DFT results

CsSrAs [P4/nmm, no. 129] / r2SCAN / average volume per atom: 41.5 Å³/atom
CsNi$_{3}$Sn$_{5}$ [P4mm, no. 99] / r2SCAN / average volume per atom: 26.4 Å³/atom
Zr3Al [Pm-3m] / r2SCAN / average volume per atom: 21.0 Å³/atom [expt.: volume 21.18 Å³/atom (diffraction)]
BaTh2SeS4 [I4/mcm] / HSE06+D3 / average volume per atom: 24.8 Å³/atom
U3Ni20B6 [Fm-3m] / r2SCAN / average volume per atom: 10.6 Å³/atom
Pa$_{3}$NbS$_{4}$ [R$\bar{3}$m, no. 166] / r2SCAN / average volume per atom: 19.7 Å³/atom
CsCr$_{2}$F$_{6}$ [C2/m, no. 12] / r2SCAN+U / average volume per atom: 16.0 Å³/atom
ZnMnSe2 [P-4m2] / PBEsol / average volume per atom: 22.7 Å³/atom